Calculated properties

Formula	Space group	experiment	Functional	Remark	Result
KNa<sub>2</sub>SbS<sub>4</sub>	I-42m, #121	-	r2SCAN	-	mean electronic dielectric constant ε<sub>∞</sub> 4.050; n<sub>∞</sub> (orientational average) 2.012; optical birefringence (extraordinary minus ordinary) -0.010
ScBr<sub>2</sub>Cl	Pm, #6	-	PBEsol	-	mean electronic dielectric constant ε<sub>∞</sub> 3.664; n<sub>∞</sub> (orientational average) 1.914
Na2AgCuI4	P-42m	-	PBE	-	mean electronic dielectric constant ε<sub>∞</sub> 3.816
ordered Hf<sub>0.25</sub>Ti<sub>0.75</sub>O<sub>2</sub>	P-4m2, #115	-	r²SCAN+D3(BJ)-ATM	-	mean electronic dielectric constant ε<sub>∞</sub> 6.643
MgCdHgTe3	Imm2	-	PBEsol	doubtful	mean electronic dielectric constant ε<sub>∞</sub> 10.39; n<sub>∞</sub> (orientational average) 3.223
K4Se5S	Cm	-	PBEsol	doubtful	mean electronic dielectric constant ε<sub>∞</sub> 6.914; n<sub>∞</sub> (orientational average) 2.629
Ba<sub>2</sub>TiSnO<sub>6</sub>	Fm-3m, #225	-	PBE	-	mean electronic dielectric constant ε<sub>∞</sub> 5.354; n<sub>∞</sub> (orientational average) 2.314; optical birefringence (extraordinary minus ordinary) 0.000
Li<sub>2</sub>AgNbS<sub>4</sub>	P-42m, #111	-	PBEsol	-	mean electronic dielectric constant ε<sub>∞</sub> 3.743; n<sub>∞</sub> (orientational average) 1.935; optical birefringence (extraordinary minus ordinary) 0.299
Mg<sub>3</sub>ZnGe<sub>2</sub>O<sub>8</sub>	P-3m1, #164	-	PBEsol	-	mean electronic dielectric constant ε<sub>∞</sub> 3.443; n<sub>∞</sub> (orientational average) 1.855; optical birefringence (extraordinary minus ordinary) 0.008
SnPtS<sub>4</sub>	P2/m, #10	-	PBE+D3(BJ)	doubtful	mean electronic dielectric constant ε<sub>∞</sub> 12.34; n<sub>∞</sub> (orientational average) 3.512
Ge3N4	I-43d	-	r²SCAN+D3(BJ)	-	mean electronic dielectric constant ε<sub>∞</sub> 5.347
Li<sub>2</sub>O	Fm-3m, #225	electronic permittivity 2.68 (infrared reflectivity)	PBEsol	-	mean electronic dielectric constant ε<sub>∞</sub> 2.945
Mg2Zn2SeTe3	Pmm2	-	PBE	doubtful	mean electronic dielectric constant ε<sub>∞</sub> 6.888
LiMgVO4	Cmcm	-	PBE	-	mean electronic dielectric constant ε<sub>∞</sub> 3.566; n<sub>∞</sub> (orientational average) 1.888
AlInB<sub>2</sub>O<sub>6</sub>	R-3, #148	-	PBEsol	-	mean electronic dielectric constant ε<sub>∞</sub> 3.517; n<sub>∞</sub> (orientational average) 1.875; optical birefringence (extraordinary minus ordinary) -0.105
Sn3GeS6Se2	P1	-	PBEsol	-	mean electronic dielectric constant ε<sub>∞</sub> 6.422; n<sub>∞</sub> (orientational average) 2.534
HfZrCl8	P2	-	PBE+D3(BJ)	-	mean electronic dielectric constant ε<sub>∞</sub> 3.307; n<sub>∞</sub> (orientational average) 1.819
KCl	Pm-3m, #221	KCl (Fm-3m): electronic permittivity 2.1 (table mostly at 300 K); KCl (phase not stated): refractive index 1.49 (average index)	LDA	-	mean electronic dielectric constant ε<sub>∞</sub> 2.829; n<sub>∞</sub> (orientational average) 1.682; optical birefringence (extraordinary minus ordinary) 0.000
Na<sub>3</sub>SbSe<sub>2</sub>S<sub>2</sub>	Fmm2, #42	-	AM05	-	mean electronic dielectric constant ε<sub>∞</sub> 5.193; n<sub>∞</sub> (orientational average) 2.279
CaCN<sub>2</sub>	C2/m, #12	-	PBEsol	-	mean electronic dielectric constant ε<sub>∞</sub> 3.450; n<sub>∞</sub> (orientational average) 1.857
cubic SrTiO3	Pm-3m	electronic permittivity 5.2 (perovskite), refractive index 2.38 (cubic perovskite, at 633 nm, 298 K); SrTiO3 (phase not stated): size of the birefringence 0.0024 (single crystal, fully 18O-substituted, approximate low-temperature maximum, under 1.40 kV/cm along [110], rotating analyzer)	LDA	-	mean electronic dielectric constant ε<sub>∞</sub> 6.287; n<sub>∞</sub> (orientational average) 2.507; optical birefringence (extraordinary minus ordinary) 0.000
CsRbTeBr<sub>6</sub>	F-43m, #216	-	PBE	-	mean electronic dielectric constant ε<sub>∞</sub> 3.676; n<sub>∞</sub> (orientational average) 1.917; optical birefringence (extraordinary minus ordinary) 0.000
HfPbSi<sub>4</sub>N<sub>8</sub>	P1, #1	-	PBE	doubtful	mean electronic dielectric constant ε<sub>∞</sub> 7.351
HfSnO<sub>4</sub>	Pmma, #51	-	PBEsol	-	mean electronic dielectric constant ε<sub>∞</sub> 3.038; n<sub>∞</sub> (orientational average) 1.743